titanium (space group R$\bar{3}$m); r²SCAN+D4; bulk modulus B 117 GPa [measured: Ti (hcp alpha phase, P63/mmc): bulk modulus = 114 GPa (compression experiment)]
Hg$_{2}$SnP$_{2}$Se (space group I$\bar{4}$m2); r2SCAN meta-GGA; bulk modulus B 60 GPa
rutile-type zinc fluoride; r2SCAN meta-GGA; bulk modulus B 117 GPa [measured: bulk modulus = 105.2 GPa (adiabatic)]
LiLuIr$_{2}$Sn$_{2}$ (space group P6$_{3}$/mmc); DFT (PBEsol); bulk modulus B 132 GPa